According to PBEsol+DMFT, ZrCoPtAl (space group F-43m) (on the lattice of TiCoPtAl) has a largest lasting moment of a d shell in the paramagnet of 0.944 μB, a largest instantaneous moment of a d shell of 1.549 μB and a mass enhancement of the quasiparticles of 2.710. At the BEEF-vdW level, Rh3NiGa2 (space group P-3m1) (-3% uniaxial strain along [1-100]) shows a net moment of 0.2 μB/atom. According to DFT (PBEsol), KScIn2Br6 (space group No. 146) (at 1.5 GPa) has a volume of 30 Å³/atom. According to r2SCAN meta-GGA, Cd4S3Te (space group No. 65) has an energy of formation of -0.6 eV/atom. According to GW (G0W0 from HSE06), AlB4N3P2 (space group No. 160) has a computed band gap of 1.7 eV. At the r2SCAN meta-GGA level, V5ReFe4 (space group P4/mmm) (remark: doubtful) shows a lowest optical phonon at the zone centre (negative if imaginary) of 71.32 cm⁻¹. At the r²SCAN+rVV10 level, W2V2STe7 (space group No. 156) shows a density of 7.782 g/cm³, a mean distance to the nearest neighbour of 2.664 Å, a lattice constant a of 3.517 Å, a lattice constant c of 27.79 Å and a mean distance from the V site to its 6 nearest neighbours of 2.687 Å. According to optPBE-vdW, In2Al4N3Sb3 (space group Cm) (remark: doubtful) has a density of states within about 0.4 eV of the Fermi level of 0.142 states/eV per atom. At the DFT (PBEsol) level, LiCd2AlSe4 (space group No. 82) shows a mean electron mass of 0.16 m_e. At the PBEsol+DMFT level, HfNi2Al5 (space group I4/mmm) shows a largest lasting moment of a d shell in the paramagnet of 0.034 μB, a largest instantaneous moment of a d shell of 0.922 μB and a mass enhancement of the quasiparticles of 1.075. At the PET-OMat-S+D3(BJ) (machine-learned potential) level, Mg2CdI6 (space group C2/m) shows an energy of formation of -1.2 eV/atom. According to DFT (PBEsol), Cs3KO8 (space group No. 5) has a volume of 20 Å³/atom. At the r2SCAN meta-GGA level, Th3P4-type Sm3S4 (on the lattice of La3S4) shows a net moment of 2.3 μB/atom. According to DFT (PBEsol), Ti2Cu3 (space group No. 139) (+0.5% biaxial strain in the (001) plane) has a volume of 13 Å³/atom. When unstrained Ti2Cu3 (I4/mmm) is measured, the volume is 13.77 Å³/atom (diffraction). At the DFT (PBEsol) level, Cs3ScF6 (space group Fm-3m) (on the lattice of Cs3TbF6) shows a mean distance to the nearest neighbour of 2.424 Å and a mean distance from the Sc site to its 6 nearest neighbours of 2.037 Å. According to r2SCAN meta-GGA, In3GaP3Sb (space group No. 8) (+3% uniaxial strain along [010], other dimensions held) has a mean distance to the nearest neighbour of 2.537 Å, a shortest distance from P to its first shell of neighbours of 2.399 Å and a longest distance from P to its first shell of neighbours of 2.659 Å. At the r2SCAN meta-GGA level, a sheet of WMo2S6 (+3% biaxial strain in its plane) shows a mean electron mass of 0.33 m_e. According to GFN1-xTB (tight binding), ScB6As7 (space group R3) has an elastic constant C13 of 111.4 GPa, an elastic constant C33 of 288.7 GPa, an elastic constant C44 of 55.14 GPa, a Poisson's ratio (Hill average) of 0.314, a longitudinal speed of sound in a polycrystal of 6.418 km/s and a transverse speed of sound in a polycrystal of 3.343 km/s. At the PET-OMAD-S (machine-learned potential) level, ReSTe (space group F-43m) (+1.5% uniaxial strain along [110]) shows a volume of 21 Å³/atom. As measured, unstrained ReSTe (F-43m) has a volume of 21.11 Å³/atom (296 K, diffraction). At the DFT-LDA level, Ni9AuSn2 (space group No. 164) shows a density of states within about 0.4 eV of the Fermi level of 1.212 states/eV per atom. According to r²SCAN+D3(BJ)-ATM, C6Cl2N4S2 (space group No. 14) (at 6 GPa) has a mean electron mass of 1.21 m_e. At the SCAN+rVV10 level, Ga6NP5 (space group No. 156) shows a computed band gap of 0.0 eV. According to DFT-LDA, C4H8N10O8 (space group P-1) (remark: doubtful) has a hole mass (harmonic mean over directions) of 3.746 m_e. At the SCAN+rVV10 level, TlI-type SnS (+2% biaxial strain in the (001) plane) shows a computed band gap of 0.4 eV. When unstrained SnS (Pnma) is measured, the band gap is 1.06 eV (single crystal, XPS and inverse photoemission). According to r²SCAN+D3(BJ), Sb2Si3S9 (space group No. 176) (+2% biaxial strain in the (0001) plane, other dimensions held) has a hole mass (harmonic mean over directions) of 1.900 m_e, an energy relative to the unstrained cell of 3.685 meV/atom and a mean in-plane stress, positive in tension of 1.175 GPa. According to PET-OMAD-S (machine-learned potential), Ge3Si4C3 (space group No. 160) (+4.5% uniaxial strain along [11-20]) has a volume of 15 Å³/atom. At the HSE06 hybrid DFT level, PtAgCuAl5 (space group No. 156) shows a computed band gap of 0.0 eV. At the r2SCAN meta-GGA level, Ne (space group No. 225) shows a mean electron mass of 0.77 m_e. As measured, Ne (solid, Fm-3m) has an electron mass of 0.5 m_e (from Wannier series of Xe impurity, impurity exciton spectra). At the HSE06 hybrid DFT level, Rb2CsRhF6 (space group No. 225) shows a volume of 21 Å³/atom. At the HSE06 hybrid DFT level, NbRuMo4 (space group No. 65) shows a density of states within about 0.2 eV of the Fermi level of 0.645 states/eV per atom, a shear modulus (Hill average) of 120.5 GPa, a Young's modulus (Hill average) of 315.1 GPa, a Poisson's ratio (Hill average) of 0.308, a longitudinal speed of sound in a polycrystal of 6.468 km/s and a transverse speed of sound in a polycrystal of 3.410 km/s. At the r²SCAN+D3(BJ) level, CuNbS3 (space group No. 11) shows a computed band gap of 0.0 eV. According to HSE06 hybrid DFT, PtBiSn6 (space group No. 148) has a volume of 27 Å³/atom.